DFT results

magnesium metavanadate (MgV2O6) (C2/m) | PBE0 | formation energy per atom -2.55 eV atom⁻¹ [measured: formation enthalpy = -2208.3 kJ/mol (298 K)]
antiperovskite MgNi3C | r2SCAN | formation energy per atom -0.11 eV atom⁻¹
Lu2Cu2In (P4/mbm) | r2SCAN | formation energy per atom -0.43 eV atom⁻¹
zinc(II) fluoride (ZnF2) (I-42d) | r2SCAN | formation energy per atom -2.39 eV atom⁻¹ [measured: ZnF2 (P42/mnm): formation enthalpy = -736.4 kJ/mol (298 K)]
LaPdSn (Pnma) | PBEsol | formation energy per atom -0.93 eV atom⁻¹
Na4Th3Te8 (R-3m) | r²SCAN+rVV10 | formation energy per atom -1.30 eV atom⁻¹
LiLaGe (P-62m) | PBE | formation energy per atom -0.69 eV atom⁻¹
Ca3AlN3 (Pnma) | r2SCAN | formation energy per atom -1.16 eV atom⁻¹
TlVO3·H2O (P21) | r2SCAN | formation energy per atom -1.68 eV atom⁻¹
MgSO4 (Pnma) | r2SCAN | formation energy per atom -2.12 eV atom⁻¹ [measured: formation enthalpy = -1290 kJ/mol (powder, 298.15 K, HCl solution calorimetry by Ko and Daut)]
TbIrSn (P-62m) | r2SCAN | formation energy per atom -0.93 eV atom⁻¹
Ba3SbI3 (R3c) | r²SCAN+rVV10 | formation energy per atom -1.84 eV atom⁻¹
V3GaB5 (P-3m1) | r2SCAN | formation energy per atom -0.69 eV atom⁻¹
RbOH (Cmc21) | r²SCAN+rVV10 | formation energy per atom -1.45 eV atom⁻¹ [measured: RbOH (P21/m): formation enthalpy = -418.8 kJ/mol (single crystal, 298 K)]
Sc2GaAlO6 (P-6m2) | r²SCAN+rVV10 | formation energy per atom -3.32 eV atom⁻¹
Y2AlSi2 (Immm) | r2SCAN | formation energy per atom -0.77 eV atom⁻¹
Co15Ni8B6 (Fm-3m) | r2SCAN | formation energy per atom -0.13 eV atom⁻¹
RbI4 (P21/c), no spin | r²SCAN+rVV10 | formation energy per atom -0.66 eV atom⁻¹
LiPbF3 (P4mm) | r2SCAN | formation energy per atom -2.79 eV atom⁻¹
SrRhGe3 (I4mm) | r2SCAN | formation energy per atom -0.60 eV atom⁻¹
rubidium aluminium molybdate (RbAlMo2O8) (R-3) | r2SCAN | formation energy per atom -2.42 eV atom⁻¹
Sc2In4N (Amm2) | r2SCAN | formation energy per atom -0.50 eV atom⁻¹
YRu2Si2 (I4/mmm) | r2SCAN | formation energy per atom -0.97 eV atom⁻¹
CdClF (P4/nmm) | r²SCAN+rVV10 | formation energy per atom -1.92 eV atom⁻¹
Ba2SrPt2 (R-3) | r2SCAN | formation energy per atom -0.80 eV atom⁻¹
ThAl2As2Te2 (P-3m1) | HSE06+D3 | formation energy per atom -0.66 eV atom⁻¹
sodium hexafluoroplumbate(IV) (Na2PbF6) (Immm) | r²SCAN+rVV10 | formation energy per atom -2.59 eV atom⁻¹
K2BaPo2 (P-3m1) | r²SCAN+rVV10 | formation energy per atom -1.34 eV atom⁻¹
FeAlB (Cmcm) | r2SCAN | formation energy per atom -0.18 eV atom⁻¹
Ti3SnB (Pm-3m) | r²SCAN+rVV10 | formation energy per atom -0.55 eV atom⁻¹
α-CsCl (Pm-3m) | r²SCAN+rVV10 | formation energy per atom -2.34 eV atom⁻¹ [measured: formation enthalpy = -443.04 kJ/mol (298 K)]
barium gadolinium niobate double perovskite (I4/m) | r2SCAN | formation energy per atom -3.35 eV atom⁻¹